Computed values

At the GGA-PBE level, Fe4Co6Mn5Ni (space group Fmmm) (remark: doubtful) shows a formation energy of 0.00 eV/atom.
At the PET-OMAD-S (machine-learned potential) level, ordered CdS₀.₅Se₀.₅ (space group P3m1) shows a formation energy of -0.59 eV/atom.
At the RPBE level, MoSiC₂ (space group P6₃mc) (remark: doubtful: it includes the strain energy of another functional's geometry) shows a formation energy of 0.27 eV/atom.
At the SevenNet-0 (machine-learned potential) level, Al₄BP₅ (space group Cm) shows a formation energy of -0.48 eV/atom.
At the GGA-PBEsol level, Ga₂AlPAs₂ (space group P3m1) shows a formation energy of -0.39 eV/atom.
According to r²SCAN+rVV10, ordered Ta₀.₅Nb₀.₅WS₀.₅Se₃.₅ (space group Pm) (remark: doubtful: it includes the strain energy of another functional's geometry) has a formation energy of -0.80 eV/atom.
At the GGA-PBEsol level, V₅B₂Si (space group I4/mcm) shows a formation energy of -0.73 eV/atom.
According to r²SCAN, PbGe₂C (space group P6̄m2) (remark: doubtful: it includes the strain energy of another functional's geometry) has a formation energy of 0.63 eV/atom.
At the PW91 level, Ga2NAs (space group P3m1) (remark: doubtful: it includes the strain energy of another functional's geometry) shows a formation energy of -0.11 eV/atom.
At the MACE-MPA-0 (machine-learned potential) level, ordered TiSi₀.₅Ge₁.₅ (space group C2) shows a formation energy of -0.44 eV/atom.
According to r²SCAN, Sn2Ge4TeSe5 (space group P1) (remark: doubtful: it includes the strain energy of another functional's geometry) has a formation energy of -0.20 eV/atom.
According to DFT-LDA, Zn₂PI (space group R3m) (remark: doubtful: it includes the strain energy of another functional's geometry) has a formation energy of -0.37 eV/atom.
At the PBE+D3(BJ) level, a sheet of BiSbTe3 (space group Cm) (1 layer) shows a formation energy of 0.09 eV/atom.
According to GGA-PBEsol, rhombohedral SbI3 (space group R-3) (remark: doubtful: it includes the strain energy of another functional's geometry) has a formation energy of -0.59 eV/atom. Experiment gives it a formation enthalpy of -23 kcal/mol (BiI3 type, 298 K).
According to SevenNet-l3i5 (machine-learned potential), Cd₃S₂Se (space group Cm) has a formation energy of -0.63 eV/atom.
According to PBE+D3, ordered Sb₂Se₁.₅Te₁.₅ (space group P2/m) (remark: doubtful: it includes the strain energy of another functional's geometry) has a formation energy of -0.36 eV/atom.
At the GGA-PBEsol level, B2 TiRu shows a formation energy of -0.74 eV/atom. When it is measured, the formation enthalpy is -154 kJ/mol (by calorimetry).
According to GGA-PBE, Nb₃Mo₃Al₂C₄ (space group P3̄m1) (remark: doubtful: it includes the strain energy of another functional's geometry) has a formation energy of -0.37 eV/atom.
According to rev-vdW-DF2, a sheet of GeBiSbTe4 (space group R3m) (1 layer) has a formation energy of -0.09 eV/atom.
According to GGA-PBEsol, ZrMoN₂ (space group P6̄m2) has a formation energy of -1.07 eV/atom.
According to PET-OMat-S (machine-learned potential), Al₆AsP₂Sb₃ (space group Cm) has a formation energy of -0.30 eV/atom.
At the PET-OMat-S (machine-learned potential) level, In₃Al₃P₂Sb₄ (space group P3m1) shows a formation energy of -0.15 eV/atom.
According to PW91, SnGe (space group R-3m) (remark: doubtful: it includes the strain energy of another functional's geometry) has a formation energy of 0.04 eV/atom.
At the RPBE level, LiAgCl₂ (space group P4/mmm) (remark: doubtful: it includes the strain energy of another functional's geometry) shows a formation energy of -1.01 eV/atom.